Calculated properties

FeCo3 (Pmm2) (-1% biaxial strain in the (010) plane) was studied in GGA-PBE, where its net magnetic moment equals 1.8 μB per atom. Within GGA-PBE, SrRuO3 (I4/mcm) (+1% biaxial strain in the (001) plane) is found to have a net magnetic moment of 0.4 μB per atom. In the lab, unstrained SrRuO3 (orthorhombic distorted perovskite (GdFeO3 type), Pnma) shows a saturation moment per atom of 0.28 μB (high-field magnetization). Within GGA-PBEsol, MnCoTe2 (#51) (-3% biaxial strain in the (001) plane) is found to have a net magnetic moment of 0.5 μB per atom. MnFeTe2 (#164) was studied in RPBE, where its net magnetic moment equals 1.8 μB per atom. CrNiSTe (#156) was studied in GGA-PBEsol, where its net magnetic moment equals 0.6 μB per atom. Within GGA-PBE, RuNbO4 (Cmmm) is found to have a net magnetic moment of 0.1 μB per atom. Within GGA-PBEsol, RuCoNi (P3m1) (+3% biaxial strain in the (0001) plane) (remark: doubtful) is found to have a net magnetic moment of 0.6 μB per atom. Ca2CoAg (#123) (+1% biaxial strain in the (001) plane) was studied in revPBE, where its net magnetic moment equals 0.2 μB per atom. Within optB88-vdW, WMo2ReS8 (#156) (-1% biaxial strain in the (0001) plane) is found to have a net magnetic moment of 0.0 μB per atom. NbV2MoO6 (#146) was studied in r²SCAN, where its net magnetic moment equals 0.3 μB per atom. Within GGA-PBEsol, Co4NiAl5 (P4/m) (-3.6% biaxial strain in the (001) plane, other dimensions held) is found to have a net magnetic moment of 0.0 μB per atom. Within PBE+D3(BJ), HfZrVTe6 (#156) (+4.5% uniaxial strain along [1-100]) is found to have a net magnetic moment of 0.1 μB per atom. Within LDA, Ti2AgCu3Al2 (#6) (-4.5% biaxial strain in the (010) plane) is found to have a net magnetic moment of 0.0 μB per atom. Within LDA, Ti3VO8 (#8) (+1% biaxial strain in the (001) plane) is found to have a net magnetic moment of 0.1 μB per atom. Ag2Co2TeO6 (#12) was studied in r²SCAN, where its net magnetic moment equals 0.0 μB per atom. K2NiF4-type La2NiO4 was studied in vdW-DF2, where its net magnetic moment equals 0.2 μB per atom.